First-principles data

crystal, symmetry, method, remark, result, expt.
MnCoGe, "Pnma, No. 62", GGA-PBE, -, largest local moment 3.12 μ_B; Js 1.12 T; abs((N_↑ − N_↓)/(N_↑ + N_↓)) at EF 37 %; energetic preference for ferromagnetism over the lowest-lying alternative ordering 47 meV per magnetic atom, "ordered moment = 3.54 μB (for Mn, 1.2 K, neutron powder diffraction), saturation moment per atom = 1.287 μB (orthorhombic TiNiSi-type, literature measurement)"
Ca₂Pd₃Be, "P6₃/mmc, No. 194", r²SCAN, -, net spin moment 0.00 μ_B/atom, -
LiMnCoSb, F-43m, GGA-PBE, -, computed bandgap 0.00 eV, -
RbNaTiO₃, "C2/c, No. 15", r²SCAN+rVV10, -, mass per unit volume 3.86 g/cm³; E_coh 5.28 eV per atom, -
KCaBiF₆, "P6̄, No. 174", HSE06, -, net spin moment 0.00 μ_B/atom, -
SrAgAs, "P6₃/mmc, No. 194", a fit to the RPA's screening (on r²SCAN's bands), -, inverse screening radius 1.23 Å⁻¹, -
ZnInGaS4, R3m, r²SCAN+rVV10, -, average volume per atom 21.0 Å³/atom, -
RbHSO4, P1, rev-vdW-DF2, -, mass per unit volume 2.95 g/cm³; decomposition energy ΔEd (compound minus competing phases) 10 meV atom⁻¹, RbHSO4 (P21/c): density = 2.9 g/cm³
Ga₅Al(BO₃)₆, "P1̄, No. 2", G0W0 with the Bethe-Salpeter equation (from r²SCAN), -, computed optical gap E_opt from G_0W_0 plus the Bethe-Salpeter equation 7.04 eV, -
ordered Ba₀.₈Ca₀.₂S, "R3̄m, No. 166", HSE06, -, computed minimum direct energy gap 3.32 eV, -
TiZn₂, "P6/mmm, No. 191", r²SCAN, -, largest local moment 0.58 μ_B; Js 0.00 T; abs((N_↑ − N_↓)/(N_↑ + N_↓)) at EF 0.0 %; energetic preference for ferromagnetism over the lowest-lying alternative ordering -12 meV per magnetic atom, -
ZnTi(BO₃)₂, "R3̄, No. 148", r²SCAN, the crystal is unstable, energy released on reacting with solid Si 2.34 eV per Si atom, -
La2Ti2Ge2O11, Cm, r²SCAN, -, net spin moment 0.00 μ_B/atom, -
ordered NaIn₀.₅Ga₀.₅Te₂, "I4̄2m, No. 121", HSEsol, -, computed minimum direct energy gap 1.23 eV; computed E_gap with SO coupling 0.96 eV; mass per unit volume 5.29 g/cm³; decomposition energy ΔEd (compound minus competing phases) 1 meV atom⁻¹, -
CuMnS₂, "Pna2₁, No. 33", GGA-PBE, -, average volume per atom 18.9 Å³/atom, -
PbIF, P4/nmm, HSE06+D3, -, average volume per atom 25.3 Å³/atom, "volume = 26.33 Å³/atom (293 K, diffraction)"